Calculated properties

Compound	Space group	Case	observed	Theory	Remark	Magnetization M [Bohr magnetons per atom]
CoCuMo2	P4/mmm, no. 123	fixed CoCuAl2 cell	-	LDA	-	0.00
MgMnTe2	P3m1	-	-	LDA+U	not the ground state	1.25
MnTe	P6_3/mmc, no. 194	-	-	PBE	not the ground state	2.07
1T-CrSe2	-	(0001) biaxial strain, ε = -1.5%	-	rev-vdW-DF2	-	0.72
LaFeO3	Imma	-	LaFeO3 (orthorhombic perovskite, Pnma): saturation moment per atom 0.0088 μB (single crystal, in a saturating field, weak ferromagnetic moment of canted antiferromagnet)	LDA	-	0.51
CoNiCu	P3m1, no. 156	(10-10) biaxial strain, ε = +1.5%	-	LDA	-	0.66
LaNiP	P6_3/mmc, no. 194	-	-	PBE	-	0.00
D019 Mn3Ga	P63/mmc	on the lattice of Mn3Sn	unstrained Mn3Ga (Ni3Sn type (D0_19), P63/mmc): saturation moment per atom 0.015 μB (0 K, from saturation magnetization)	PBEsol	-	2.07
FeRhO4	-	two-dimensional crystal, fixed FeCoO4 cell	-	PBE	-	0.47
NiFe	R-3m	-0.5% uniaxial strain along [0001]	unstrained NiFe (alloy, Fm-3m): saturation moment per atom 1.64 μB (magnetic induction)	PBE	-	1.60
La4MnOS6	P6_3mc, no. 186	-	-	LDA	not the ground state	0.42
InMnO3	P6_3/mmc, no. 194	magnetic moments reversed on every other (0001) plane	-	LDA+U	-	0.00
Fe2CoNi5	Pmmm, no. 47	-	-	WC	-	1.30
Co2PdPtCu4	P4mm, no. 99	-	-	LDA	-	0.47
TiPtSe2Te2	P-3m1	at 4 GPa	-	HSE06	-	0.06
ordered MnTe0.5Se0.5	P3m1, no. 156	-	-	SCAN	-	2.50